Calculated properties

1. KLaS2 (R-3m), -3% uniaxial strain along [1-100]: HSE06 average volume per atom 28.8 Å^3/atom [lab value: unstrained KLaS2 (R-3m): volume = 28.79 Å³/atom (300 K, diffraction)]
2. Li₃H₃N₂ (Pm): r2SCAN average volume per atom 8.1 Å^3/atom
3. Zr2Ir (I4/mcm): PBEsol average volume per atom 19.7 Å^3/atom
4. Hg₅S₂Se₃ (R3m): Stillinger-Weber (force field) average volume per atom 26.9 Å^3/atom
5. elpasolite K₂NaInF₆: PBEsol average volume per atom 15.8 Å^3/atom
6. β-MoB, (010)-plane biaxial strain: -0.5%: PET-OMat-S (machine-learned potential) average volume per atom 10.3 Å^3/atom [lab value: unstrained MoB (I41/amd): volume = 10.23 Å³/atom (diffraction)]
7. Rh₂Ni (Immm): r2SCAN average volume per atom 12.8 Å^3/atom
8. HfZr₂S₂Se₄ (P3m1), (0001)-plane biaxial strain: +1.5%: r2SCAN+D3(BJ) average volume per atom 25.0 Å^3/atom
9. LiAuP₂ (Cm): PBEsol+D3(BJ) (remark: doubtful: this method may have relaxed the cell to another structure than the given one) average volume per atom 16.2 Å^3/atom
10. RbNa₂As (Fm3̄m): vdW-DF3-opt1 average volume per atom 25.8 Å^3/atom
11. ScSI (R-3m): r2SCAN+D3(BJ) average volume per atom 27.4 Å^3/atom
12. Sc₃Al (I4/mmm): PBEsol average volume per atom 21.0 Å^3/atom
13. CsRbK₂S₂ (P4mm): PET-MAD-S 1.6 (machine-learned potential) average volume per atom 34.8 Å^3/atom
14. In₂TeSe (P1): LDA average volume per atom 27.4 Å^3/atom
15. HfVSi₂O₇ (C2), under an applied pressure of 4.5 GPa: HISS average volume per atom 11.3 Å^3/atom
16. BaAu₃Si (R3m): OFR2 average volume per atom 22.8 Å^3/atom